{"formula": "La4Mg3Ga", "sg": "R-3m", "xc": "BEEF-vdW", "atomic volume [A^3/atom]": 30}
{"formula": "ZnSiO3", "sg": "P-1", "xc": "r2SCAN meta-GGA", "atomic volume [A^3/atom]": 12, "experiment": "ZnSiO3 (C2/c): volume = 11.05 Å³/atom (diffraction)"}
{"formula": "YAgSe2", "sg": "P-3m1", "xc": "EV93", "ε∞ (isotropic average)": 8.827, "isotropically averaged refractive index n(λ → ∞)": 2.971}
{"formula": "YCo3B2", "sg": "P6/mmm", "case": "with the lattice vectors of ScCo3B2", "xc": "r2SCAN meta-GGA", "nearest-neighbor distance averaged over all atoms [Å]": 2.159, "average Y-site bond length (20 nearest neighbors) [Å]": 2.842}
{"formula": "LiInS2 (lithium thioindate)", "sg": "I4/mcm", "xc": "HSE06 hybrid DFT", "electron band mass [m_0]": 0.27}
{"formula": "RbTaSCl4", "sg": "C2", "case": "ε_biax = +1% in the (010) plane", "xc": "r2SCAN meta-GGA", "theoretical lowest direct bandgap [eV]": 2.954}
{"formula": "Fr2KScI6", "sg": "Fm-3m", "case": "with the lattice vectors of Fr2KYI6", "xc": "r2SCAN meta-GGA", "nearest-neighbor distance averaged over all atoms [Å]": 3.280, "average Sc-site bond length (6 nearest neighbors) [Å]": 2.909}
{"formula": "MoN2F4", "sg": "P-1", "xc": "r2SCAN+rVV10", "enthalpy of formation [eV atom⁻¹]": -1.8}
{"formula": "Al5C3N", "sg": "P6_3mc", "case": "uniaxial strain ∥ [11-20]: +0.5%", "xc": "r2SCAN meta-GGA", "theoretical band-gap energy [eV]": 1.1, "experiment": "unstrained Al5C3N (alloy, P63/mmc): band gap = 2.2 eV"}
{"formula": "HfW2ZrSi4", "sg": "Pm", "xc": "DFT (PBEsol)", "remark": "doubtful", "e-ph coupling constant": 0.167, "electronic mean free path at room temperature [nm]": 10.83}
{"formula": "CaMgTe2", "sg": "P4/mmm", "xc": "TM", "atomic volume [A^3/atom]": 29}
{"formula": "V2CGe", "sg": "P6_3/mmc", "case": "sheared by +2.25% between the [1-100] and [11-20] axes", "xc": "r2SCAN meta-GGA", "nearest-neighbor distance averaged over all atoms [Å]": 2.167, "minimum first-shell coordination distance d_min of V [Å]": 2.022, "maximum distance from V to its first-shell neighbors [Å]": 2.048}